DFT results

## Ca2PdAuP2 (P-6m2)
r²SCAN results
wavelength (dip in reflectance): 740 nm
reflectance (dip in reflectance): 31 %

## NbFeBa2O6 (P63/mmc)
r2SCAN+U results
energy above hull: 26 meV/atom
density: 6.27 g/cm³

## Ga2RuY6 (P-62m), 99Ru Mössbauer spectrum
r²SCAN results
isomer shift against Ru metal (Ru): 0.12 mm/s
quadrupole coupling (Ru): 0.35 mm/s
field gradient Vzz (Ru): 4.52 ×10²¹ V/m²
field gradient's asymmetry (Ru): 0.00

## BaSb2S4 (Cc)
r2SCAN+rVV10 results
nearest neighbours (Sb–S): 2.43 Å
nearest neighbours (Ba–S): 3.14 Å

## HfIn2CaO6 (R3)
r²SCAN results
volume: 13.1 Å³/atom

## Li3ScBr6 (C2)
r2SCAN+rVV10 results
mean Bader charge (Li): 0.91 e
mean Bader charge (Sc): 1.93 e
mean Bader charge (Br): -0.78 e

## K2Ca2C3O9 (R3)
r²SCAN results
volume: 13.2 Å³/atom
measured: volume 13.15 Å³/atom (293 K, diffraction)

## AlAu6Sr2 (Fm-3m)
r²SCAN results
electrons per atom (filled shells, Au 5d): 9.8
band centre from the Fermi level (filled shells, Au 5d): -4.59 eV
electrons per atom (filled shells, Al 3p): 2.7
band centre from the Fermi level (filled shells, Al 3p): -3.56 eV